At the r2SCAN+rVV10 level, Mg3O4V (space group P2/c, No. 13) (-3.6% biaxial strain in the (100) plane, other dimensions held) shows a computed electronic band gap of 2.70 eV.
At the PET-OMAD-S (machine-learned potential) level, BHf5N4 (space group I4/m, No. 87) shows an elastic tensor component C44 of 127.0 GPa, a Poisson's ratio (Hill) of 0.234, a longitudinal sound velocity vl (polycrystalline) of 5.734 km/s, a S-wave velocity of the polycrystalline material of 3.381 km/s and a Debye temperature from elastic constants of 489.6 K.
According to optB86b-vdW, rock-salt SbSn has a ΔEf of -0.04 eV per atom.
According to DD-r2SCANH, Br2I3InK4 (space group C2/m, No. 12) (+3% uniaxial strain along [010], other dimensions held) has a computed Eg (direct) of 4.752 eV.
At the PET-OMAD-S (machine-learned potential) level, RuSn (space group P2_13, No. 198) shows a ΔEf of -0.07 eV per atom.
According to r²SCAN, Al3InSe4 (space group Pm-3m) (+1.6% uniaxial strain along [110], other dimensions held) (remark: without LO-TO splitting) has a top zone-centre optical mode of 180 cm^-1.
According to GGA-PBEsol, Ru2PtPd (space group P4/mmm) (on the lattice of Fe2PtPd) (remark: without LO-TO splitting) has a top zone-centre optical mode of 255 cm^-1.
According to M11, HgK2Se4Si (space group I-42m, No. 121) (-1.2% uniaxial strain along [001]) has a computed Eg (direct) of 7.277 eV.
At the DFT-LDA level, BeCdSe2 (space group I-42d, No. 122) shows a reciprocal of the direction-averaged inverse hole effective mass of 0.349 m0.
At the PET-OMAD-S (machine-learned potential) level, AuCuLu10 (space group I4/mmm, No. 139) (+2.4% uniaxial strain along [001], other dimensions held) (remark: without LO-TO splitting) shows a top zone-centre optical mode of 108 cm^-1.
At the r²SCAN level, Ac4Cl4SSe3 (space group P-43m, No. 215) shows a volume per atom of 31.0 Å^3/atom.
At the HSE level, Cr2N (space group P6_3/mmc, No. 194) shows a volume per atom of 8.9 Å^3/atom. When Cr2N (P-31m) is measured, the volume is 9.97 Å³/atom (diffraction).
According to evGW@r2SCAN, Br2Se2Ti (space group C2/m, No. 12) has a computed electronic band gap of 2.50 eV.
According to PET-OMAD-S (machine-learned potential), CuInSSe (space group Cc, No. 9) has a Hill shear modulus of 21.61 GPa, an E_VRH of 58.39 GPa, a maximum phonon frequency at Γ (simulation cell) of 302.1 cm^-1, a Poisson's ratio (Hill) of 0.351, a longitudinal sound velocity vl (polycrystalline) of 4.186 km/s and a S-wave velocity of the polycrystalline material of 2.005 km/s.
According to N12, AgGaSi5 (space group P4/mmm, No. 123) has a ΔEf of 0.26 eV per atom.
At the PET-OMat-S (machine-learned potential) level, NiScSi (space group P-62m, No. 189) shows a ΔEf of -0.79 eV per atom.
At the GGA-PBEsol level, Ag2Al2Mg (space group C2/m, No. 12) (at 3 GPa) (remark: without LO-TO splitting) shows a top zone-centre optical mode of 357 cm^-1.
According to rigid-ion Morse (force field), CaO2Sr (space group P4/mmm, No. 123) (remark: without LO-TO splitting) has a top zone-centre optical mode of 493 cm^-1.
At the rev-vdW-DF2 level, rutile IrO2 shows a volume per atom of 10.8 Å^3/atom. In experiments on IrO2 (P42/mnm), the volume is 10.68 Å³/atom (diffraction).
According to r2SCAN+SOC, ClS2ScSr (space group C2/m, No. 12) (remark: doubtful: it includes the strain energy of another functional's geometry) has a ΔEf of -2.29 eV per atom.
According to SOGGA, SSe4Zn5 (space group I-4m2, No. 119) has a volume per atom of 21.5 Å^3/atom.
At the PET-MAD-S 1.6 (machine-learned potential) level, HMgNa2Sb (space group P4/mmm, No. 123) shows a ΔEf of -0.40 eV per atom.
At the AFQMC level, gamma-InSe (space group R3m) shows a cohesive energy (E_coh) of 3.257 eV per atom.
At the HSE level, ceria (CeO2) (space group Fm-3m) (+1.5% biaxial strain in the (111) plane) shows a volume per atom of 13.2 Å^3/atom. When unstrained CeO2 (Fm-3m) is measured, the volume is 13.20 Å³/atom (diffraction).